First-principles data

When NbV$_{5}$Ga$_{2}$ (P$\bar{4}$m2) is calculated with DFT-PBE, the formation energy is -0.2 eV per atom.
We ran DFT-PBEsol on D019 MoCo$_{3}$ (remark: doubtful: it includes the strain energy of another functional's geometry) and found that its formation energy is -0.1 eV per atom. In the lab, it shows a formation enthalpy of -21.2 kJ/mol (298 K, solid-electrolyte emf data).